Calculated properties

melilite-type Dy2Be2GeO7(101) slab, Dy termination above O
functional: r2SCAN
outer atoms move out from slab middle (Dy): -0.23 Å

CaZr4(PO4)6 (R-3, no. 148), neutral Va_Ca, Ca-rich limit
functional: r2SCAN
formation energy: 10.76 eV

Mo3Cr2MnB4(010) slab (Amm2, no. 38), half a plane of Cr termination above Mo
functional: r2SCAN
moment within spheres of topmost atoms (Cr): 3.01 μB
moment within spheres of topmost atoms (Mn): 2.60 μB

α-Al2O3 (R-3c, no. 167), (Ca_Al–Ca_Al) defect complex
functional: r2SCAN
remark: the host may rearrange around Ca_Al–Ca_Al(+2); the host may rearrange around Ca_Al–Ca_Al(+1)
transition level above valence band (+2/+1): -0.25 eV

CaMg2Bi2 (P-3m1, no. 164), Fe_Mg
functional: r2SCAN+rVV10 with HSE06 band edges
unpaired electrons (charge +1): 5
unpaired electrons (charge 0): 4
unpaired electrons (charge -1): 3

NiPd3(100) slab (P4/mmm, no. 123), half a plane of NiPd termination above 2 Pd
functional: r2SCAN
work function: 4.64 eV

PdS2O7(100) slab (P21/c, no. 14), Pd termination above half a plane of O and O
functional: r2SCAN
moment within spheres of topmost atoms (Pd): 0.00 μB

wurtzite ZnO, (Cu_Zn–N_O) defect complex
functional: HSE06
net spin moment (charge +3): 1 μB
net spin moment (charge +2): 2 μB
net spin moment (charge 0): 2 μB
net spin moment (charge -1): 1 μB

ErMoO4F (P21/c, no. 14), Co_Mo
functional: r2SCAN with HSE06 band edges
remark: 4f levels left out
transition level above valence band (+1/0): 1.38 eV
transition level below conduction band (+1/0): 3.86 eV
transition level above valence band (0/-1): 2.23 eV
transition level below conduction band (0/-1): 3.00 eV
transition level above valence band (-1/-2): 2.93 eV
transition level below conduction band (-1/-2): 2.30 eV

YPdSn(0001) slab (P-62m, no. 189), Y3Pd termination above Pd2Sn3
functional: r2SCAN
work function: 3.18 eV

TiO2(B), (001) surface, O termination above O and Ti2O, from the bulk band edges
functional: r2SCAN
ionization potential: 7.48 eV
experiment: TiO2 (P42/mnm): ionisation energy 7.36 eV (single crystal, (001) face, photoelectron spectroscopy)

TmRuB2(101) slab (Pnma, no. 62), TmRu termination above Tm
functional: r2SCAN
surface energy: 2.01 J/m2

Ba2Cu(BO3)2(001) slab (C2/m, no. 12), Ba termination above 2 O
functional: r2SCAN
filled surface states above valence top: 0.24 eV
tensile surface stress averaged over directions: 0.7 N/m

Co21Ge2B6(111) slab (Fm-3m, no. 225), 3 Co termination above 3 Co and 3 B
functional: r2SCAN
outer atoms move out from slab middle (Co): -0.04 Å

Bi2Ir2O7 (Fd-3m), dilute Si solute
functional: r2SCAN
remark: it replaces Bi; with a chemical potential of -1.61 eV for the replaced atom
heat of solution from its element: -6.22 eV

ZrFe2Zn20(100) slab (Fd-3m, no. 227), 4 Zn termination above Zn and, on the other side, 2 Zn termination above ZrZn4
functional: r2SCAN
mean surface energy: 1.44 J/m²
mean tensile surface stress averaged over directions: 1.4 N/m